Mg3Zn2In [P4/mmm]
functional: DFT (r2SCAN)
ρλ figure of merit for c-axis transport: 8.061 10⁻¹⁶ Ω m²

Cs3La3Te5S [Cm]
functional: vdW-DF
remark: doubtful
electron effective mass m*: 0.77 m_e

SnGeSb₂Se₅ [R3m]
functional: rVV10
Hill-averaged shear modulus GH: 12.99 GPa
E_VRH: 34.71 GPa
elastic stiffness c11: 67.46 GPa
elastic stiffness c12: 30.74 GPa
elastic stiffness c13: 23.08 GPa
elastic stiffness c33: 41.86 GPa

Ni₂AuSn [Fm3̄m]
functional: BEEF-vdW
volume per atom: 15.2 Å³ per atom

Sn3TeSe8 [R-3m]
functional: r²SCAN+D3(BJ)-ATM
remark: doubtful: the gap is so narrow that the bands may be crossed or inverted
calculated minimum vertical band gap: 0.819 eV

TiNbSi₂As₂ [P4mm]
functional: rev-vdW-DF2
formation energy per atom: -0.61 eV/atom

BiHAt₂ [P6₃/mmc]
functional: rVV10
formation energy per atom: -0.12 eV/atom

Ba₂CaF₆ [Immm]
functional: r²SCAN+rVV10
formation energy per atom: -4.20 eV/atom

YRhC₂ [Amm2], under uniaxial strain of +1% in the [010] direction
functional: DFT (LDA)
calculated VBM–CBM gap: 0.00 eV

Ga₂Al₂PSbAs₂ [Fmm2]
functional: GFN1-xTB (tight binding)
volume per atom: 23.4 Å³ per atom

In₂GaP₂Sb [I4̄m2], at 0.5 GPa
functional: HSEsol
calculated VBM–CBM gap: 0.72 eV

SnGeSi4 [P3m1], at 4 GPa
functional: DFT (r2SCAN)
volume per atom: 21.7 Å³ per atom

AuLi₂PSe₄ [I4̄2m]
functional: DFT (PBEsol)
remark: doubtful
electron effective mass m*: 0.17 m_e

Cu₂Al [Cmcm]
functional: r²SCAN+SOC
volume per atom: 12.3 Å³ per atom

In₂GeTe [I4̄2d], biaxially strained by -0.8% in the (001) plane
functional: HISS
calculated minimum vertical band gap: 0.814 eV
strain energy: 0.898 meV per atom
mean in-plane stress σ∥ (positive = tensile): -0.568 GPa

LuNbSi [P4/nmm], in the YNbSi lattice
functional: PBEsol+SOC
calculated VBM–CBM gap: 0.00 eV

HfZr₂SiC₄ [P3m1], biaxially strained by -1.5% in the (112̄0) plane
functional: DFT (PBEsol)
remark: doubtful
mean high-frequency relative permittivity: 15.56
orientationally averaged refractive index in the long-wavelength limit: 3.944

Sn₃SSe₃Te₂ [P3m1], in the Pt₃SSe₃Te₂ lattice
functional: HSE06+D3(BJ)
remark: doubtful: it relaxed to a cell whose proportions differ from the given one's by over 8%
calculated VBM–CBM gap: 0.00 eV

YTiO [P4/nmm]
functional: DFT (PBEsol)
DOS within ~0.2 eV of EF: 0.917 states/eV per atom

TlCu3S2 [P-3m1]
functional: PET-OMAD-S (machine-learned potential)
formation energy per atom: -0.17 eV/atom
lab value: TlCu3S2 (C2/m): formation enthalpy = -159 kJ/mol (298 K, EMF)

Cd2GeSiP4 [I-4]
functional: HSE03+SOC
calculated minimum vertical band gap: 1.914 eV

V4Cr2N3 [C2]
functional: DFT (r2SCAN)
DOS within ~0.2 eV of EF: 0.814 states/eV per atom
Hill-averaged shear modulus GH: 147.8 GPa
E_VRH: 380.1 GPa
Voigt-Reuss-Hill Poisson ratio ν_VRH: 0.285
longitudinal wave velocity of the polycrystalline aggregate: 8.749 km/s
transverse sound velocity vt of the polycrystalline aggregate: 4.793 km/s

Na₃CdF₆ [R3]
functional: r²SCAN+SOC
remark: doubtful: the average over energy may be far from the value at the Fermi level itself, and can even change the other way
DOS within ~0.2 eV of EF: 1.032 states/eV per atom

Pb4C3Ge [I-42m]
functional: DFT (r2SCAN)
DOS within ~0.2 eV of EF: 0.074 states/eV per atom

FeRuB₂ [Imm2]
functional: DFT (PBEsol)
transverse sound velocity vt of the polycrystalline aggregate: 4.337 km/s
θD from the mean sound velocity: 685.9 K

CdI2-type SiS₂ [P3̄m1], +1% strain along [112̄0], no Poisson relaxation
functional: HSE06+D3
calculated minimum vertical band gap: 2.888 eV
strain energy: 1.162 meV per atom
axial stress under uniaxial loading (tensile positive): 2.069 GPa

rocksalt PbSe [Fm3̄m], (110) plane strained biaxially by +1%, remaining dimensions unchanged
functional: rev-vdW-DF2
calculated minimum vertical band gap: 0.395 eV
lab value: unstrained PbSe (rocksalt, Fm-3m): smallest direct gap = 0.29 eV (300 K)

CuTiP₂ [P4/nmm]
functional: DFT (r2SCAN)
volume per atom: 13.6 Å³ per atom

CuAu-ordered InCuTe₂
functional: DFT (PBEsol)
calculated VBM–CBM gap: 0.00 eV
lab value: InCuTe2 (I-42d): band gap = 1.06 eV

In3Al2P2As3 [Imm2]
functional: DFT (PBEsol)
remark: without LO-TO splitting
highest Γ-point phonon frequency: 390 1/cm

ScInAl₂N₄ [R3̄m]
functional: DFT (PBEsol)
formation energy per atom: -1.08 eV/atom

ScV₂Ga₄ [I4/mmm]
functional: SG4
DOS within ~0.2 eV of EF: 0.519 states/eV per atom